Computed values

| Compound | Symmetry | Case | Theory | Atomic volume [Å³/atom] | experiment |
|---|---|---|---|---|---|
| Al2In2As3P | Pm, no. 6 | - | r2SCAN | 24.8 | - |
| wurtzite mercury(II) telluride | - | ε_biax = +1.5% in the (11-20) plane | Stillinger-Weber (force field) | 34.2 | unstrained HgTe (F-43m): volume 33.85 Å³/atom (diffraction) |
| PbBi4Te7 | P-3m1 | - | GFN1-xTB (tight binding) | 30.3 | - |
| Sn4PbS5 | I4/mmm, no. 139 | - | PET-OMat-S (machine-learned potential) | 25.4 | - |
| Ta2Co2Li2O9 | P-3c1, no. 165 | - | PBE+U | 10.0 | - |
| δ-titanium(III) nitride | - | ε_biax = +0.75% in the (001) plane | GFN1-xTB (tight binding) | 9.3 | unstrained TiN (Fm-3m): volume 9.49 Å³/atom (diffraction) |
| MoHfCN | P3m1, no. 156 | - | PET-OMAD-S (machine-learned potential) | 10.7 | - |
| Ge2ZrSiO6 | Pmm2, no. 25 | - | PBEsol | 12.1 | - |